PbHfO3 (C2/m) was studied in HSE06, where its calculated bandgap equals 3.2 eV. Experimentally, PbHfO3 (perovskite, Pbam) has a band gap of 3.4 eV (optical measurement).
K₂LiOCl (P4/mmm, no. 123) was studied in HSE06, where its calculated bandgap equals 3.7 eV.
Zn₂Cd₂Se₃Te (Pm, no. 6) was studied in AM05, where its calculated bandgap equals 0.3 eV.
Within HSE03, HfMoSn₂S₈ (C2/m, no. 12) is found to have a calculated bandgap of 0.0 eV.
CaAg₂InS₄ (I-42m, no. 121) was studied in HSEsol, where its calculated bandgap equals 0.0 eV.
TiNiAs (P6₃/mmc, no. 194) was studied in HSE12s, where its calculated bandgap equals 0.0 eV.
MgZn₃Se₄ (Amm2, no. 38) was studied in HSE12s, where its calculated bandgap equals 2.8 eV.
TiO2 (C2/m) was studied in r2SCAN, where its calculated bandgap equals 2.8 eV. In the lab, TiO2 (phase not stated) shows a band gap of 3.2 eV.
Within HSE06, Al₄AsSb₃ (Pmm2, no. 25) (lattice parameters set to Ga₄AsSb₃ values) is found to have a calculated bandgap of 1.5 eV.
Within HISS+SOC, ScTiN (P-6m2) (on the lattice of ScZrN) is found to have a calculated bandgap of 0.0 eV.
CdSnP₂ (I-42d, no. 122) (lattice parameters set to ZnSnP₂ values) was studied in HSE06, where its calculated bandgap equals 1.9 eV. In the lab, unstrained CdSnP2 (I-42d) shows a band gap of 1.16 eV (300 K, reflectance spectra).
In₂O₃ (P6₃/mmc, no. 194) (at 6 GPa) was studied in TPSS, where its calculated bandgap equals 0.9 eV. As measured, In2O3 (cubic, Ia-3) at ambient pressure has a band gap of 2.8 eV (direct).
Within LDA, Cu2HgGeSe2Te2 (Fmm2) (+1.6% biaxial strain in the (010) plane, other dimensions held) is found to have a calculated bandgap of 0.0 eV.
Within LDA (VWN), Mg₂AgInSe₄ (I-42m, no. 121) (at 4 GPa) is found to have a calculated bandgap of 1.2 eV.
Within PBEsol, TiSe2 (P21/c) is found to have a calculated bandgap of 0.0 eV. As measured, TiSe2 (1T, normal state (1x1x1), P-3m1) has a band gap of 0.08 eV (300 K, ARPES).
Within HISS, β-PbO₂ (P4₂/mnm, no. 136) is found to have a calculated bandgap of 1.2 eV. In the lab, it shows an optical gap of 1.7 eV (β).
Within TASK, Sr2GeO4 (I4/mmm) (+2% biaxial strain in the (001) plane, other dimensions held) is found to have a calculated bandgap of 4.0 eV.
Within mBEEF, Sc₃Ag₂ (P-3m1, no. 164) is found to have a calculated bandgap of 0.0 eV.
Within optB86b-vdW, Ti4Zn (I4/mmm) is found to have a calculated bandgap of 0.0 eV.
Within DSH, IrAsTe (P2₁3, no. 198) is found to have a calculated bandgap of 1.5 eV.
Within r²SCAN+D3(BJ)-ATM, InGa₂AlAs₄ (Amm2, no. 38) is found to have a calculated bandgap of 0.9 eV.
Within DD-RSH-CAM, Cs₂RbAsF₆ (Fm-3m, no. 225) (+1.6% strain applied along the [110] axis) is found to have a calculated bandgap of 8.4 eV.
Within SCAN0, AlBN2 (R3m) is found to have a calculated bandgap of 5.6 eV.
BiGaSO₆ (P312, no. 149) was studied in r²SCAN0, where its calculated bandgap equals 4.7 eV.
K₃Ag₃Bi₂ (R-3m, no. 166) was studied in HSE06, where its calculated bandgap equals 1.5 eV.
Within DD-r²SCANH+SOC, BeMg3SeTeS2 (Cm) (+0.8% uniaxial strain along [010]) is found to have a calculated bandgap of 4.1 eV.
InGa₃AsSb₃ (Cm, no. 8) was studied in HISS+SOC, where its calculated bandgap equals 0.0 eV.
YScNi₂Al₄ (Amm2, no. 38) was studied in HSE06, where its calculated bandgap equals 0.0 eV.
Ti₂GaO (R3m, no. 160) was studied in HSE06, where its calculated bandgap equals 0.0 eV.
Within TPSSh, Ca₂Hf₃O₈ (C2/m, no. 12) (shear strain of +1.5% between the [100] and [010] directions) is found to have a calculated bandgap of 5.2 eV.
W3Mo2Ru (P4/mmm) was studied in r2SCAN, where its calculated bandgap equals 0.0 eV.
Within PBEsol+SOC, full-Heusler Co₂FeAl (uniaxially strained by -3.6% along [001], zero transverse strain) is found to have a calculated bandgap of 0.0 eV.